Sr2HfNbO6 (P4/mmm), at 9 GPa by r²SCAN → a 4.015 Å, c-axis length 8.044 Å, crystal density 6.947 g/cc, average nearest-neighbor distance 2.166 Å, shortest O nearest-neighbour distance 1.986 Å, longest center-to-vertex distance in the O coordination polyhedron 2.036 Å
AgCuAs2S2 (Pmn21), +0.5% biaxial strain in the (001) plane by GGA-PBE → a 3.906 Å, b 11.94 Å, c-axis length 5.658 Å, crystal density 4.851 g/cc, average nearest-neighbor distance 2.328 Å, shortest S nearest-neighbour distance 2.253 Å
SbSI (Pnma), +0.75% uniaxial strain along [001] by PBE+D3(BJ) → a 8.422 Å, b 4.050 Å, c-axis length 10.18 Å, crystal density 5.373 g/cc, average nearest-neighbor distance 2.712 Å, shortest Sb nearest-neighbour distance 2.508 Å; vs experiment: SbSI (Pnma): a = 8.52, b = 4.1, c = 10.13 Å (diffraction, on the paper's own axes); unstrained SbSI (Pnma): density = 5.33 g/cm³ (308 K, X-ray)
I-AuBr (I41/amd), -1.5% biaxial strain in the (001) plane by PBE+D3(BJ) → a 6.915 Å, crystal density 8.317 g/cc, out-of-plane strain normal to (001) 1.186 %; vs experiment: unstrained AuBr (I41/amd): a = 6.94, c = 9.252 Å (diffraction); unstrained AuBr (tetragonal): density = 8.2 g/cm³ (298 K)